Q: What does rev-vdW-DF2 give for hcp zinc (space group P6_3/mmc, #194) (+2.4% uniaxial strain along [11-20])?
A: The electronic density of states near the Fermi level (within about 0.2 eV) is 0.228 states/eV per atom, the average v_F is 13.17 10⁵ m/s, the E_strain is 2.131 meV atom⁻¹ and the σ_uniaxial (tensile > 0) is 1.008 GPa.

Task: estimate the PET-MAD-S 1.6 (machine-learned potential) result for Sc3AgN (space group Pm-3m, #221).
Answer: formation energy -1.07 eV/atom

Task: estimate the DFT (PBE) result for YGa2 (space group P6/mmm) (at 1 GPa).
Answer: electronic density of states near the Fermi level (within about 0.2 eV) 0.436 states/eV per atom and average v_F 6.218 10⁵ m/s

Q: What does DFT (PBEsol) give for L12 scandium trialuminide?
A: The cell volume per atom is 16.9 Å³/atom.

Q: What does PBE+D3 give for rock-salt barium sulphide (space group Fm-3m, #225) (-1% biaxial strain in the (001) plane) (remark: doubtful)?
A: The CBM effective mass is 0.40 m_0.

Experiment gives unstrained SiC (3C, F-43m) a band gap of 2.3 eV (indirect).
Task: estimate the revTPSS result for 3C-SiC (space group F-43m) (-1.2% biaxial strain in the (001) plane).
Answer: calculated bandgap 1.07 eV

As measured, NiAl (Pm-3m) has a Poisson's ratio of 0.31 (single crystal, aggregate average of measured single-crystal constants). As measured, NiAl (B2, Pm-3m) at ambient pressure has a C44 of 112.1 GPa.
Q: What does DFT (PBEsol) give for B2 nickel monoaluminide (at 7.5 GPa)?
A: The elastic tensor component C44 is 146.8 GPa, the Voigt-Reuss-Hill Poisson ratio ν_VRH is 0.312, the aggregate compressional wave velocity V_P is 7.163 km s⁻¹, the polycrystalline transverse sound velocity is 3.747 km s⁻¹ and the θ_D from the mean sound velocity is 556.6 K.

Task: estimate the DFT (PBEsol) result for WMo3N4 (space group P-6m2) (remark: without LO-TO splitting).
Answer: highest-frequency Γ mode without LO–TO splitting 630 1/cm

Q: What does DFT-LDA give for TaMoC2 (space group P-3m1, #164)?
A: The electronic density of states near the Fermi level (within about 0.2 eV) is 0.569 states/eV per atom and the average v_F is 3.905 10⁵ m/s.

Task: estimate the HSE06@PBE result for ordered Mg0.5Cd0.5Se (space group P3m1, #156) (on the lattice of MgZnSe2).
Answer: calculated minimum direct band gap 2.573 eV

Experimentally, LaC2 (I4/mmm) has a formation enthalpy of -17 kcal/mol, or -0.246 eV/atom (298 K).
Task: estimate the PET-OMAD-S (machine-learned potential) result for tetragonal LaC2 (space group I4/mmm).
Answer: formation energy 0.05 eV/atom

As measured, BaMg2Sb2 (P-3m1) has a volume of 31.92 Å³/atom (diffraction).
Task: estimate the DFT-LDA result for BaMg2Sb2 (space group P-3m1, #164).
Answer: cell volume per atom 30.6 Å³/atom

Q: What does HSE06 hybrid DFT give for CaGaSiH (space group P3m1, #156)?
A: The calculated minimum direct band gap is 1.822 eV.

Task: estimate the DFT (PBEsol) result for zinc silicon nitride (space group R-3m, #166) (+1.5% uniaxial strain along [1-100]).
Answer: cell parameter along the c axis 14.85 angstrom, mass per unit volume 5.858 g/cm3, avg. NN distance r_NN 1.981 angstrom, distance from silicon to the closest atom in its first coordination shell 1.912 angstrom, longest Si bond length in the first coordination shell 1.941 angstrom and average Poisson strain -0.288 %

Q: What does r2SCAN meta-GGA give for BeZnS2 (space group P-4m2, #115) (-2.4% uniaxial strain along [100])?
A: The CBM effective mass is 0.40 m_0.

Q: What does GLLB-SC give for Si2N2O (space group Cmc21) (+1% uniaxial strain along [010])?
A: The calculated bandgap is 8.00 eV.

Q: What does PET-OMAD-S (machine-learned potential) give for SbAl3As4 (space group P-43m, #215)?
A: The cell volume per atom is 25.0 Å³/atom.

Experimentally, Li2O (Fm-3m) has a C44 of 67 GPa.
Q: What does DFT-LDA give for alpha-lithia?
A: The elastic tensor component C44 is 67.52 GPa, the Voigt-Reuss-Hill Poisson ratio ν_VRH is 0.171, the aggregate compressional wave velocity V_P is 9.583 km s⁻¹, the polycrystalline transverse sound velocity is 6.038 km s⁻¹ and the θ_D from the mean sound velocity is 1007 K.

Task: estimate the DFT (PBEsol) result for cubic calcium fluoride (+4.5% biaxial strain in the (001) plane).
Answer: E_strain 27.31 meV atom⁻¹ and direction-averaged in-plane stress σ_ip (positive for tension) 7.326 GPa

In the lab, Be (P63/mmc) shows a volume of 8.11 Å³/atom (diffraction).
Task: estimate the r2SCAN meta-GGA result for Be (space group P63/mmc).
Answer: cell volume per atom 7.9 Å³/atom

Q: What does DFT-LDA give for rock-salt sodium iodide?
A: The hole effective mass m_h* harmonically averaged over directions is 0.709 m_0.

Task: estimate the DFT-LDA result for Heusler ScPd2Sn.
Answer: lowest zone-centre optic mode frequency (negative when imaginary) 80.26 1/cm

Q: What does LDA (VWN) give for LiAu2Al (space group Fm-3m)?
A: The electronic density of states near the Fermi level (within about 0.2 eV) is 0.248 states/eV per atom and the average v_F is 12.87 10⁵ m/s.

Task: estimate the r2SCAN meta-GGA result for Ag2CuAl (space group I-4m2, #119) (remark: doubtful).
Answer: average v_F 10.72 10⁵ m/s

Task: estimate the DFT-LDA result for rock-salt tantalum monocarbide (space group Fm-3m, #225).
Answer: electronic density of states near the Fermi level (within about 0.2 eV) 0.301 states/eV per atom and average v_F 9.958 10⁵ m/s

When C (Fd-3m) is measured, the band gap is 5.5 eV (diamond, bulk).
Q: What does GW (G0W0@PBE) give for C (space group Fd-3m)?
A: The calculated bandgap is 5.50 eV.

Task: estimate the DFT (PBEsol) result for α-sodium molybdate.
Answer: lowest zone-centre optic mode frequency (negative when imaginary) 112.8 1/cm, orientation-averaged phonon thermal conductivity at 300 K 2.391 W/(m·K) and isotropic average of the lattice thermal conductivity tensor at 300 K in the absence of isotopic disorder 2.440 W/(m·K)

When KLiTe (P4/nmm) is measured, a = 4.839, c = 7.717 Å (diffraction).
Task: estimate the DFT (PBEsol) result for KLiTe (space group P4/nmm, #129).
Answer: unit-cell edge length a 4.775 angstrom, cell parameter along the c axis 7.646 angstrom, mass per unit volume 3.308 g/cm3, avg. NN distance r_NN 3.060 angstrom, distance from lithium to the closest atom in its first coordination shell 2.837 angstrom and longest Li bond length in the first coordination shell 2.837 angstrom

Experiment gives unstrained CdTe (cubic, F-43m) a band gap of 1.44 eV (direct).
Task: estimate the GW (G0W0@PBE) result for zinc-blende cadmium telluride (space group F-43m, #216) (+1.5% biaxial strain in the (001) plane).
Answer: calculated minimum direct band gap 1.325 eV

Q: What does r2SCAN meta-GGA give for SnN3 (space group R-3m)?
A: The cell volume per atom is 10.9 Å³/atom.

Task: estimate the DFT (PBE) result for ferroelectric LiNbO3 (space group R3c) (at 8 GPa).
Answer: CBM effective mass 1.13 m_0

Task: estimate the PET-OMat-S (machine-learned potential) result for In2Al2P3As (space group P3m1, #156).
Answer: formation energy -0.37 eV/atom